First-principles data

Mn2SiGe (P2_1, #4), (100) surface plane, 4.6 Å thick film by PET-OMat-S (machine-learned potential) -> specific surface energy 1.43 J m-2
CuTaO3 (Cmcm, #63), neutral point defect V_Cu, periodic cell with 30 atoms by GGA-PBE -> computed width of the largest electronic gap close to E_F 1.811 eV, computed occupied-unoccupied gap 0.000 eV; vs measured: undoped CuTaO3 (R-3c): band gap 2.23 eV (powder, diffuse reflectance)
KBr (Pm-3m), neutral K vacancy, 32-atom cell by GGA-PBEsol -> computed width of the largest electronic gap close to E_F 4.057 eV, computed occupied-unoccupied gap 0.000 eV; vs measured: undoped KBr (phase not stated): band gap 7.4 eV (single crystal, direct)
BN (P-6m2), sheet, 3 layers by rev-vdW-DF2 -> computed min. direct gap 4.529 eV; vs measured: BN (hexagonal (h-BN), P63/mmc): smallest direct gap 6.4 eV (film, 300 K, photocurrent spectroscopy)